Computed values

Task: estimate the DFT (PBEsol) result for CaGeF6 (Fm-3m).
Answer: bulk modulus B 63 GPa

Q: What does DFT (PBEsol) give for Li3TaO4 (C2/m) (-2% biaxial strain in the (001) plane)?
A: The volume per atom is 9.0 Å3/atom.
Experiment gives unstrained Li3TaO4 (C2/c) a volume of 9.43 Å³/atom (293 K, diffraction).

Q: What does hybrid DFT (HSE06) give for SrPbF6 (P312) (on the lattice of SrSnF6)?
A: The calculated VBM–CBM gap is 5.90 eV.

Task: estimate the GFN1-xTB (tight binding) result for orthorhombic ordered InP₀.₈As₀.₂ (Imm2).
Answer: lowest ω_opt(Γ) (< 0 if imaginary) 35.70 cm⁻¹

Task: estimate the HSEsol+SOC result for tetragonal YLiTe₂ (I4₁/amd) (remark: without LO-TO splitting).
Answer: highest optical phonon frequency at Γ 169 cm⁻¹

Q: What does rVV10 give for trigonal Nb₂OSe₃ (P3m1)?
A: The lowest ω_opt(Γ) (< 0 if imaginary) is -493.6 cm⁻¹.

Q: What does HISS give for Pd3Ge (I4/mcm)?
A: The volume per atom is 14.7 Å3/atom.

Task: estimate the DFT (r2SCAN) result for tetragonal ZnLa₂SrO₅ (I4/mcm).
Answer: ε(0) 57.9

Q: What does r2SCAN+D3(BJ) give for Ti2Nb2SeS (Imma)?
A: The average distance from S to its 5 nearest neighbors is 2.509 Å.

Task: estimate the PET-MAD-S 1.6 (machine-learned potential) result for rhombohedral SrGeF₆ (strontium hexafluorogermanate) (R3̄).
Answer: volume per atom 15.0 Å3/atom

Task: estimate the DFT (r2SCAN) result for La2CaSnO6 (R-3) (remark: without LO-TO splitting).
Answer: highest optical phonon frequency at Γ 648 cm⁻¹

Q: What does DD-r2SCANH give for rhombohedral MgCN₂ (magnesium carbodiimide) (R3̄m) (+2% uniaxial deformation along [0001])?
A: The calculated VBM–CBM gap is 6.26 eV.